First-principles data

(112̄0) Ga₂CaP₂ surface (P6₃/mmc), 3.9 Å thick layer
functional: PBE+D3
electron affinity: 3.2 eV

PbBr₂ (Cmce), two-dimensional (2D) nanosheet, 1 layer thick
functional: r²SCAN+rVV10
electron affinity: 4.1 eV

(112̄0) Pb₃SSeTe surface (P3m1), 8.7 Å thick layer
functional: r2SCAN
electron affinity: 3.5 eV

GeBi₂Te₄ (R3̄m), two-dimensional (2D) nanosheet, 2-layer
functional: HSE06
electron affinity: 4.2 eV

(010) Ge₂Sb₂Te₅ surface (Cm), 6.0 Å thick layer
functional: PBE
electron affinity: 3.9 eV

(110) HgCdTe₂ surface (Pmc2₁), 11.9 Å thick layer
functional: PBEsol
electron affinity: 4.3 eV

monoclinic HfO2 (P21/c), (001) surface, 10.5 Å film
functional: PBE
electron affinity: 2.8 eV
experimental value: HfO2 (phase not stated): electron affinity 2.5 eV

(112̄0) GaInAs₂ surface (P3m1), 6.3 Å thick layer
functional: PBE+D3(BJ)
electron affinity: 4.2 eV

(010) orthorhombic ZnSb surface, 7.7 Å thick layer
functional: PBE0@PBE
electron affinity: 3.5 eV

Ga₂ZnS₄, (101) surface slab, slab thickness of about 9 Å, indexed in the ordered cell, S atoms nearest the surface replaced with Te
functional: PBEsol
electron affinity: 3.9 eV

(101̄0) B4 MgS surface, 13.9 Å thick layer
functional: HSE06@PBE
electron affinity: 2.8 eV

(010) SnGeSi₄ surface (Imm2), H-passivated thin film, t = 8.0 Å
functional: PBE
electron affinity: 3.6 eV

(112̄0) AlGaN₂ surface (P3m1), 6.3 Å thick layer
functional: LDA
electron affinity: 3.9 eV

(110) KCsTe₃ surface (Cmc2₁), 20.8 Å thick layer
functional: PBE+D3
electron affinity: 3.7 eV

SnGeSe₂ (P2₁/m), two-dimensional (2D) nanosheet, 1 layer thick
functional: LDA
electron affinity: 4.1 eV

(112̄0) Pb₂STe surface (R3̄m), 8.7 Å thick layer
functional: HSE06
electron affinity: 3.4 eV

HfSSe (P2₁/m), two-dimensional (2D) nanosheet, 2-layer
functional: HSEsol
electron affinity: 5.0 eV

(001) InAs surface (Pa3̄), 11.3 Å thick layer
functional: HSE03
electron affinity: 4.3 eV
experimental value: InAs (F-43m): electron affinity 4.9 eV

SnSSe (P2₁/m), two-dimensional (2D) nanosheet, 2-layer
functional: LDA
electron affinity: 5.6 eV

(001) clinoenstatite-type MgGeO₃ surface, 10.3 Å thick layer
functional: PBE+D3(BJ)
electron affinity: 4.4 eV

(112̄0) Cd₃S₂Se surface (P3m1), 4.3 Å thick layer
functional: HSE06@PBE
electron affinity: 3.7 eV

CdSiN2 (R3m), (11-20) surface, 7.9 Å film
functional: PBE
electron affinity: 4.6 eV

MoWO₄, substitutional ruthenium on the molybdenum site in a sheet, 1 out of 6
functional: AM05
electron affinity: 5.8 eV

WS₂, two-dimensional (2D) nanosheet
functional: PBE
electron affinity: 3.9 eV

ZnSe, (101̄0) surface slab, thickness t ≈ 10 Å
functional: PBE0@PBE
electron affinity: 3.4 eV

Bi₂MnTe₄ (R3̄m), two-dimensional (2D) nanosheet, 1 layer thick
functional: revTPSS
electron affinity: 4.0 eV

(010) chalcostibite CuSbS₂ surface (Pnma), 7.7 Å thick layer
functional: PBE+D3
electron affinity: 4.3 eV
experimental value: CuSbS2 (Pnma): electron affinity 3.43 eV (XPS)

BiSbSeTe₂ (R3m), two-dimensional (2D) nanosheet, 1 layer thick
functional: HSE06
remark: doubtful
electron affinity: 4.3 eV

(0001) layered hexagonal AlN surface (P6₃/mmc), 18.8 Å thick layer
functional: PBE
electron affinity: 2.0 eV
experimental value: AlN (P63mc): electron affinity 1.9 eV

chromatite (CrCaO₄), (110) surface, 10.4 Å thick layer
functional: PBE
remark: doubtful
electron affinity: 5.3 eV

(100) Al₆P₃Sb₂As surface (C2), 12.3 Å thick layer
functional: PBE
electron affinity: 4.3 eV

WMoTe4 (C2/m), sheet, 1 layer
functional: LDA
electron affinity: 4.0 eV